Computed values

| crystal | space group | system | experiment | theory | remark | result |
|---|---|---|---|---|---|---|
| BeSnAsP | Cc | - | - | Boltzmann equation in r²SCAN | - | fraction of the phonon thermal conductivity carried by interband tunneling at room temperature (r2SCAN BTE) 0.11 %; ratio of largest to smallest principal lattice thermal conductivity at room temperature from the phonon Boltzmann equation at the r²SCAN level 1.11; minimum over directions of the lattice thermal conductivity κl at room temperature from r2SCAN Boltzmann transport 26.40 W m⁻¹ K⁻¹; mean relative phonon linewidth at room temperature (BTE, r2SCAN) 0.40 %; average κL (r2SCAN, 300 K) 27.98 W m⁻¹ K⁻¹ |
| cobalt sesquioxide | Pbcn | - | - | DFT (r2SCAN) | - | aa component of the lattice thermal conductivity tensor at room temperature (BTE with r2SCAN force constants) 49.47 W m⁻¹ K⁻¹; lattice thermal cond. κ_latt ∥ b (T = 300 K, r2SCAN, Boltzmann eq.) 64.70 W m⁻¹ K⁻¹; c-axis phonon thermal conductivity κph at room temperature (Boltzmann transport equation, r²SCAN meta-GGA) 61.86 W m⁻¹ K⁻¹; phonon MFP at 50% of cumulative κL at room temperature from the Boltzmann transport equation with r2SCAN 100.7 nm; isotopically pure average lattice thermal conductivity at room temperature (r2SCAN, BTE) 58.79 W m⁻¹ K⁻¹; τ_4ph⁻¹/τ_tot⁻¹ for heat-carrying modes (r2SCAN-BTE, T = 300 K) 1.0 % |
| YIr2O6 | P-31m | - | - | DFT (r2SCAN) | - | shear elastic modulus 56 GPa; tensile modulus 152 GPa |
| Hf3ZrO8 | I-42m | - | - | DFT (r2SCAN) | without LO-TO splitting | highest phonon wavenumber at q = 0 (without LO–TO splitting) 718 cm⁻¹ |
| AlGd3O6 | Cmc21 | - | - | DFT (r2SCAN) | without scattering by spins | aa component of the lattice thermal conductivity tensor at room temperature (BTE with r2SCAN force constants) 4.58 W m⁻¹ K⁻¹; lattice thermal cond. κ_latt ∥ b (T = 300 K, r2SCAN, Boltzmann eq.) 3.71 W m⁻¹ K⁻¹; c-axis phonon thermal conductivity κph at room temperature (Boltzmann transport equation, r²SCAN meta-GGA) 6.07 W m⁻¹ K⁻¹; isotopically pure average lattice thermal conductivity at room temperature (r2SCAN, BTE) 4.81 W m⁻¹ K⁻¹; r2SCAN-BTE phonon thermal conductivity at room temperature, maximised over all directions 6.07 W m⁻¹ K⁻¹ |
| YSb3Te6 | P21/m | - | - | r²SCAN's bands fitted to HSE06's (with spin-orbit coupling) | - | band-gap energy of the bands employed, from HSE06 with spin-orbit coupling (SOC) 0.53 eV |
| anti-Ruddlesden–Popper Ca4As2O | - | - | - | r²SCAN+rVV10 | - | ΔEf -1.98 eV atom⁻¹ |
| mullite-type Ga4Bi2O9 | - | - | band gap = 2.75 eV (powder) | G0W0 with the Bethe-Salpeter equation (from r²SCAN) | - | computed Eg^opt (G0W0+BSE) 4.52 eV; lowest G₀W₀-BSE excitation energy at Q = 0 4.55 eV; computed binding energy of the exciton associated with the optical gap 0.42 eV |
| Mg11Ba6F34 | P-1 | - | - | DFT (r2SCAN) | - | r2SCAN-BTE phonon thermal conductivity at room temperature, maximised over all directions 1.94 W m⁻¹ K⁻¹; lattice thermal conductivity enhancement on isotopic purification at room temperature (r2SCAN) 0.12 % |
| Sr2BaO3 | P-3m1 | - | - | Boltzmann equation in r²SCAN | - | fraction of the phonon thermal conductivity carried by interband tunneling at room temperature (r2SCAN BTE) 6.23 %; ratio of largest to smallest principal lattice thermal conductivity at room temperature from the phonon Boltzmann equation at the r²SCAN level 1.02; κ_lat along the lowest-conductivity axis (T = 300 K, r²SCAN) 4.15 W m⁻¹ K⁻¹; mean relative phonon linewidth at room temperature (BTE, r2SCAN) 3.80 %; average lattice thermal conductivity at room temperature from the Boltzmann transport equation with r2SCAN 4.21 W m⁻¹ K⁻¹ |
| CuZn2AlTe4 | I-4 | carriers: electrons | - | full matrix elements in PBEsol, on HSE06's bands | not converged | full-matrix-element electron mobility 1300 cm2/V·s |
| ZrAsSe | P4/nmm | - | - | DFT (r2SCAN) | - | volume per atom 19.9 Å^3/atom |
| Ti6C3O2 | C2/m | (10-1) facet | - | DFT (r2SCAN) | - | E_surf 1.80 J/m2 |
| PdMnO4 | Cmmm | (100) facet | - | DFT (r2SCAN) | - | E_surf 1.19 J/m2 |
| lutetium disilicate | C2/m | - | optical gap = 7.15 eV (10 K, exciton peak in synchrotron VUV luminescence excitation) | DFT (r2SCAN) | - | computed energy gap 5.31 eV |
| Pb2Mg2Ba | P4/nmm | spin-orbit: if heavy | - | the bands' velocities (r²SCAN, with PBEsol's spin-orbit correction) | - | plasma frequency (r2SCAN, with any SOC correction) 3.43 eV |